formula, theory, volume [Å³/atom], experiment
β-Bi2Ti4O11, DFT (LDA), 12, volume = 12.24 Å³/atom (diffraction)